Calculated properties

We ran PW91 on Zn₂MgO₃ [Imm2, no. 44] and found that its calculated minimum direct band gap is 1.550 eV. Experimentally, Zn2MgO3 (alloy, P63mc) has a band gap of 3.99 eV (film, optical transmission).

When luzonite Al₀.₂₅Ga₀.₇₅As is calculated with HSE06@PBE, the calculated minimum direct band gap is 1.231 eV. Experiment gives Al0.25Ga0.75As (alloy, F-43m) a band gap of 1.81 eV (film, 300 K, direct, reflectivity).

When a sheet of BSb (+2% biaxial strain in its plane) is calculated with HSE06@PBE, the calculated minimum direct band gap is 0.643 eV.

We ran PBE on HfTiBa₂O₆ [Fm3̄m, no. 225] and found that its calculated minimum direct band gap is 2.475 eV.

When ordered Sn₀.₅Ge₀.₅S [Pmn2₁, no. 31] (at 4 GPa) is calculated with PBEsol0, the calculated minimum direct band gap is 2.182 eV.

When anatase TiO2 [I41/amd] is calculated with GW (G₀W₀@PBEsol), the calculated minimum direct band gap is 4.077 eV. Measurements on TiO2 (I41/amd) find a smallest direct gap of 3.5 eV (anatase).

We ran r2SCAN+D3(BJ)-ATM on MgZn3Se4 [P3m1] and found that its calculated minimum direct band gap is 2.112 eV.

We ran SCAN on cadmium thiogallate (CdGa₂S₄) [Fd3̄m, no. 227] (on the lattice of CdIn2S4) and found that its calculated minimum direct band gap is 1.073 eV. Experimentally, unstrained CdGa2S4 (thiogallate, I-4) has a smallest direct gap of 3.25 eV (300 K, forbidden transition, optical).

When 3C-silicon carbide [F4̄3m, no. 216] (-0.5% biaxial strain in the (111) plane) is calculated with GW (G₀W₀@PBE), the calculated minimum direct band gap is 5.569 eV. In the lab, unstrained SiC (cubic, F-43m) shows a smallest direct gap of 6.0 eV (300 K).

When InGa2AlO6 [Cm] (+1.5% biaxial strain in the (100) plane) is calculated with PBE0@PBE, the calculated minimum direct band gap is 4.457 eV.

We ran HSE06 on Be₃Cd₃SSe₅ [P3m1, no. 156] and found that its calculated minimum direct band gap is 2.107 eV.

We ran HSEsol on NbLi₃S₄ [P4̄3m, no. 215] and found that its calculated minimum direct band gap is 4.055 eV.

When lithium scandium tetrafluoride (LiScF₄) [R3̄m, no. 166] (at 2.5 GPa) is calculated with LDA (VWN), the calculated minimum direct band gap is 5.863 eV.

We ran HSE06 on HfTiSrBaO₆ [I4̄, no. 82] and found that its calculated minimum direct band gap is 4.132 eV.

We ran PBEsol on a 2D form of In₂Ga₂SeTe₅ and found that its calculated minimum direct band gap is 0.346 eV.

We ran HSE03 on hexagonal zinc sulfide and found that its calculated minimum direct band gap is 3.313 eV. In experiments on it, the band gap is 3.91 eV (2H, 2 K, gap at Gamma).

When MgPb₂SSe₂ [Immm, no. 71] (+1% biaxial strain in the (010) plane) is calculated with LDA, the calculated minimum direct band gap is 0.968 eV.

When ordered AlP₀.₅As₀.₅ [R3m, no. 160] (at 1.5 GPa) is calculated with PBEsol, the calculated minimum direct band gap is 2.099 eV.

We ran PBEsol on ordered Zr₀.₂₅Ti₀.₇₅O₂ [P4̄m2, no. 115] (-1.5% uniaxial strain along [110]) and found that its calculated minimum direct band gap is 2.216 eV.

We ran PBEsol on ordered Sn₀.₇₅Ge₀.₂₅O₂ [C2/m, no. 12] (-2.4% uniaxial strain along [010], other dimensions held) and found that its calculated minimum direct band gap is 1.231 eV.

We ran HSE06@PBE on rutile-type ZrO2 [P42/mnm] (+2.4% biaxial strain in the (100) plane, other dimensions held) and found that its calculated minimum direct band gap is 5.372 eV. Experiment gives unstrained ZrO2 (monoclinic, P21/c) a smallest direct gap of 5.3 eV (electron energy loss spectroscopy).

We ran GFN1-xTB (tight binding) on tungsten disulfide (WS₂) [P6₃/mmc, no. 194] (-2% biaxial strain in the (0001) plane) and found that its calculated minimum direct band gap is 2.413 eV. In the lab, unstrained WS2 (P63/mmc) shows a smallest direct gap of 1.98 eV (300 K, A exciton transition energy, exciton binding not added).

We ran PBE0@PBE on gold(III) sulfide (Au₂S₃) [Fdd2, no. 43] (remark: doubtful: the step to a band edge, which was taken from another method's bands, may not hold here) and found that its calculated minimum direct band gap is 1.463 eV.

We ran HSE06+SOC on zinc fluoride (ZnF₂) [Fm3̄m, no. 225] and found that its calculated minimum direct band gap is 6.535 eV. In experiments on ZnF2 (P42/mnm), the band gap is 7.0 eV.

We ran HSE06@PBE on Na2SeO3 [P321] and found that its calculated minimum direct band gap is 5.705 eV.

When GaAgSTe [R3m, no. 160] is calculated with MS2 (remark: doubtful: the gap is so narrow that the bands may be crossed or inverted), the calculated minimum direct band gap is 0.062 eV.

We ran PBE0@PBE on lithium zinc thiophosphate (LiZnPS₄) [I4̄, no. 82] (-1.5% biaxial strain in the (001) plane) and found that its calculated minimum direct band gap is 4.919 eV.

We ran PBE on a 2D form of hafnium triselenide (HfSe₃) and found that its calculated minimum direct band gap is 0.587 eV.

We ran PBEsol on Be₃Na₂S₄ [P6̄m2, no. 187] (+1.2% biaxial strain in the (0001) plane) and found that its calculated minimum direct band gap is 2.385 eV.

When rorisite (CaFCl) [P4/nmm, no. 129] is calculated with GW (G₀W₀@PBE), the calculated minimum direct band gap is 8.974 eV.

When germanium monosulfide (GeS) [R3m, no. 160] is calculated with PBEsol, the calculated minimum direct band gap is 0.466 eV. Experiment gives GeS (Pnma) a smallest direct gap of 1.7 eV (single crystal, 20 K, photoreflectance).

When Y₃Si₆N₁₁ [P4bm, no. 100] (-2% uniaxial strain along [001]) is calculated with mBJ, the calculated minimum direct band gap is 4.304 eV.